HSE gives InAl3P4 (space group Cm) a calculated minimum direct energy gap of 2.535 eV. HSE gives the (100) surface plane of TlHBr2 (space group I4/mcm, No. 140) (7.3 Å thick film) a calculated minimum direct energy gap of 3.878 eV. LDA gives ScAl5N6 (space group P31m, No. 157) a calculated minimum direct energy gap of 3.739 eV. HISS predicts that the (001) surface plane of Ba2MgO3 (space group C2/c, No. 15) (12.5 Å thick film) has a calculated minimum direct energy gap of 4.415 eV. r²SCAN gives the (11-20) surface of beta-SrCN2 (space group R-3m) (5.9 Å film) a calculated minimum direct energy gap of 2.885 eV. SCAN predicts that the (001) surface plane of Al2Ge2O7 (space group C2/c, No. 15) (13.7 Å thick film) has a calculated minimum direct energy gap of 4.006 eV. HSEsol gives the (11-20) surface of CdInSbSe (space group R3m) (13.4 Å film) a calculated minimum direct energy gap of 1.263 eV. HSE predicts that the (100) surface plane of Ga4AlP4As (space group I-4m2, No. 119) (3.9 Å thick film) has a calculated minimum direct energy gap of 2.735 eV. r2SCAN+D3(BJ) predicts that the (110) surface plane of Li2CaBr4 (space group C2/m, No. 12) (4.0 Å thick film) has a calculated minimum direct energy gap of 5.037 eV. HSE predicts that the (010) surface plane of RbC (space group Pnma, No. 62) (9.4 Å thick film) has a calculated minimum direct energy gap of 3.062 eV. HLE17 gives the (11-20) surface plane of BaThSb2 (space group R-3m, No. 166) (9.2 Å thick film) a calculated minimum direct energy gap of 0.902 eV. HISS predicts that CdZn4Se2Te3 (space group Cm) has a calculated minimum direct energy gap of 2.112 eV. HISS predicts that the (11-20) surface plane of ordered In0.75Ga0.25Te (space group R-3m, No. 166) (4.3 Å thick film) has a calculated minimum direct energy gap of 1.200 eV. HISS gives the (010) surface plane of In2HfSiO7 (space group Cm, No. 8) (4.4 Å thick film) a calculated minimum direct energy gap of 4.481 eV. HISS+SOC gives NbSe2Br2 (space group C2/m) a calculated minimum direct energy gap of 2.264 eV and a directionally averaged hole effective mass (harmonic mean) of 1.613 m₀. r²SCAN predicts that the (110) surface plane of Sn2Zr3Se8 (space group C2/m, No. 12) (13.3 Å thick film) has a calculated minimum direct energy gap of 0.917 eV. HSE gives Sr2AsI (space group R-3m, No. 166) a calculated minimum direct energy gap of 2.362 eV. LDA predicts that a (100) film of Na3H2I (about 9 Å thick (on the ordered crystal's own axes), with Ag for the outermost Na) has a calculated minimum direct energy gap of 2.145 eV. HSE gives the (010) surface plane of SrCa5O6 (space group C2/m, No. 12) (15.4 Å thick film) a calculated minimum direct energy gap of 3.322 eV. HISS predicts that the (010) surface plane of ordered ZnSe0.5Te0.5 (space group Cm, No. 8) (8.3 Å thick film) has a calculated minimum direct energy gap of 3.101 eV. In the lab, bulk ZnSe0.5Te0.5 (alloy, F-43m) shows a band gap of 2.12 eV. HSE06+D3 predicts that a sheet of ordered Hf0.75Ti0.25Se2 (space group P2/m, No. 10) (2L) has a calculated minimum direct energy gap of 0.803 eV. optB88-vdW gives the (10-10) surface plane of PdRhSe3 (space group R-3, No. 148) (3.7 Å thick film) a calculated minimum direct energy gap of 0.215 eV. r2SCAN+D3(BJ) gives Bi2Se2Te (space group R3m, No. 160) a calculated minimum direct energy gap of 0.630 eV. When Bi2Se2Te (alloy, R-3m) is measured, the band gap is 0.25 eV (ARPES at 10-80 K). PBEsol+D3(BJ) gives a sheet of SrS2O6 (space group R3, No. 146) (1-layer-thick film) a calculated minimum direct energy gap of 6.053 eV.